| formula | symmetry | case | theory | remark | result | experiment |
|---|---|---|---|---|---|---|
| B1 BiY | - | (100)-oriented surface | r²SCAN | - | workfunction 3.95 eV | - |
| σ-Ni2O7P2 | - | temperature: 300 | HSE | without scattering by spins | κph at 300 K along the most thermally conductive direction, from the BTE at the HSE06 level 3.01 W/m·K; mean phonon thermal conductivity κph at 300 K for isotopically pure material (Boltzmann transport, HSE06) 2.65 W/m·K; a-axis lattice thermal conductivity at 300 K (BTE, HSE06) 2.83 W/m·K; κph,b (300 K, HSE06 BTE) 2.60 W/m·K; lattice thermal conductivity along the c axis at 300 K (BTE, HSE06) 2.40 W/m·K | - |
| Cu4Pd | P4_2/m, #84 | (111)-oriented surface | r²SCAN | - | surface energy per unit area 1.73 J/m^2 | - |
| delafossite CuFeO2 | R-3m, #166 | - | r²SCAN+U | without scattering by spins | κL along a at 300 K (BTE, r2SCAN+U) 17.15 W/m·K; κ_lat,b (300 K, BTE, r²SCAN+U) 17.15 W/m·K; c-axis lattice thermal conductivity at 300 K from the Boltzmann transport equation with r2SCAN+U 32.88 W/m·K; maximum directional κL at 300 K from the r2SCAN+U phonon Boltzmann transport equation 32.88 W/m·K; orientation-averaged κph at 300 K with all elements monoisotopic (Boltzmann transport, r2SCAN with a Hubbard U correction) 22.75 W/m·K | thermal conductivity 6 W/(m K) (304 K), thermal conductivity 8.6 W/(m K) (301 K) |
| CaMg2F6 | C2/m | - | r²SCAN | - | mass density 2.87 g/cm3; decomposition energy (negative if stable) 41 meV atom⁻¹; cohesive energy per atom 5.13 eV per atom | - |
| Ga2P4SnZn | I-42m, #121 | - | an optimally tuned hybrid (PBE-based) | - | tuned short-range Fock exchange fraction α 22.2 %; spread of the Wannier function used for tuning 3.51 Å² | - |
| Ho2MnSi2 | C2/m | - | Meep, on r²SCAN | - | extinction ratio of the wire grid at 365 nm 27.1 dB; transmission of the wire grid at 365 nm 65 % | - |
| Cu2HfIn | Fm-3m | (111) surface | r²SCAN | - | surface energy per unit area 1.69 J/m^2 | - |
| Li2O4Te | P4_122, #91 | - | r²SCAN | - | E_form -1.68 eV per atom | - |
| BaMg10Ag2 | Fmmm | (110) surface | r²SCAN | - | surface energy per unit area 0.77 J/m^2 | - |
| YZrN2 | R-3m | spin-orbit: if heavy | isotropic Eliashberg theory in r²SCAN | - | Tc (iso. Eliashberg, r2SCAN, incl. any SOC correction) 1.9 K | - |
| BiInO2 | P2_1/m, #11 | (20-1)-oriented surface | r²SCAN+rVV10 | perhaps lowered by a distortion | surface energy per unit area 0.80 J/m^2 | - |
| Cr8O21 | P1 | - | r²SCAN | - | bulk elastic modulus 28 GPa | - |
| CaHfPt2 | Fm-3m, #225 | - | r²SCAN | - | net magnetic moment μ 0.00 μ_B/atom | - |
| Ca3O7Ti2 | I4/mmm, #139 | - | r²SCAN | - | mean atomic volume 12.0 Å^3/atom | - |
| zinc-blende GaSb | F-43m | - | HSE | - | computed bandgap energy 0.75 eV | band gap 0.7 eV (sphalerite) |